ordered Al0.25In0.75Te2 (C2/m), in the AlIn3Se8 lattice; HSE06+D3(BJ); computed bandgap: 0.00 eV
H6O2ICl (R3m), -3% biaxial (0001) strain at constant perpendicular cell length; HSE12s; computed bandgap: 5.70 eV
Sr2GeSe4 (P2_1/m); HSE06; computed bandgap: 2.35 eV [observed: Sr2GeSe4 (Ama2): band gap 2.0 eV (optical)]
LiSrP (P6_3/mmc); r2SCAN; computed bandgap: 1.74 eV